At the PBE level, Ga8Tl8Ni7Sc6 (space group Fm-3m, cubic) shows a V/N of 18.2 Å^3/atom.
In experiments on PbCO3 (Pnma), the volume is 13.54 Å³/atom (diffraction). At the r2SCAN level, PbCO3 (space group R3m, rhombohedral) shows a V/N of 12.9 Å^3/atom.
At the rigid-ion Morse (force field) level, Zn2MgO3 (space group P3m1, trigonal) (P3m1 ordering, 17% unlike pairs) shows a V/N of 11.8 Å^3/atom.
According to PBE, NaLi2F3 (space group Immm) (at 4.5 GPa) has a V/N of 9.5 Å^3/atom.
According to PET-OMAD-S (machine-learned potential), GaHgHf (space group P-6m2, hexagonal) has a V/N of 18.6 Å^3/atom.
Experimentally, unstrained Au (Fm-3m) has a volume of 16.88 Å³/atom (293 K, diffraction). According to revPBE, Au (under biaxial strain of +1.6% in the (001) plane) has a V/N of 18.2 Å^3/atom.
According to RPBE, ZnCoTe2 (space group P-3m1, trigonal) (uniaxially strained by +0.75% along [11-20]) has a V/N of 21.3 Å^3/atom.
At the PBEsol level, Y2Sc3N5 (space group C2/m) shows a V/N of 12.4 Å^3/atom.
In experiments on CdTi (P4/nmm), the volume is 18.88 Å³/atom (diffraction). At the MACE-MPA-0 (machine-learned potential) level, CdTi (space group R-3m, rhombohedral) shows a V/N of 19.1 Å^3/atom.
As measured, unstrained GaInO3 (P63/mmc) has a volume of 11.42 Å³/atom (diffraction). According to RPBE, GaInO3 (space group R32, rhombohedral) (under biaxial strain of +2.4% in the (0001) plane) has a V/N of 12.5 Å^3/atom.
As measured, FeNi (P4/mmm) at ambient pressure has a volume of 11.49 Å³/atom (diffraction). At the EAM (force field) level, L10 FeNi (at p = 3 GPa) shows a V/N of 11.1 Å^3/atom.
Experimentally, unstrained ZrAs2 (Pnma) has a volume of 18.87 Å³/atom (diffraction). At the PBE level, ZrAs2 (space group Pnma) (+4.5% biaxial strain in the (100) plane) shows a V/N of 20.5 Å^3/atom.
According to PBE, Al3Sn (space group Cmmm, orthorhombic) has a V/N of 19.8 Å^3/atom.
Experiment gives As (R-3m) a volume of 21.52 Å³/atom (299 K, diffraction). At the PBEsol+D3(BJ) level, As (space group Pm-3m) shows a V/N of 18.8 Å^3/atom.
At the PBE level, Ga2B3N3P2 (space group Cm, monoclinic) (at p = 5 GPa) shows a V/N of 10.2 Å^3/atom.
According to PBEsol, Zr2GeSiO8 (space group I-4, tetragonal) (uniaxially strained by -1.2% along [001]) has a V/N of 10.0 Å^3/atom.
According to LAK, GaAl2P3 (space group P3m1) has a V/N of 20.9 Å^3/atom.
Experimentally, unstrained BrF3 (Cmc21) has a volume of 16.07 Å³/atom (diffraction). At the PET-OMat-S+D3(BJ) (machine-learned potential) level, BrF3 (space group Cmc21, orthorhombic) (uniaxially strained by +3% along [001]) (remark: doubtful: it relaxed to a cell whose proportions differ from the given one's by over 8%) shows a V/N of 16.7 Å^3/atom.
At the PBE level, Nb3HfC2N2 (space group P-6m2, hexagonal) shows a V/N of 11.2 Å^3/atom.
At the PBE level, ZnBe3S2Se2 (space group I4/mmm, tetragonal) shows a V/N of 15.0 Å^3/atom.
Measurements on LaS (Fm-3m) find a volume of 24.24 Å³/atom (diffraction). At the PBE level, rock-salt LaS shows a V/N of 25.4 Å^3/atom.
At the PBEsol level, Hf3GeSi2N8 (space group Pm, monoclinic) shows a V/N of 13.7 Å^3/atom.
In experiments on PbSe (Fm-3m), the volume is 28.67 Å³/atom (298 K, diffraction). According to LDA, rock-salt PbSe (space group Fm-3m, cubic) has a V/N of 27.5 Å^3/atom.
According to EAM (force field), Al5AgMoW (space group P4/mmm, tetragonal) (under biaxial strain of +1.2% in the (100) plane) has a V/N of 17.2 Å^3/atom.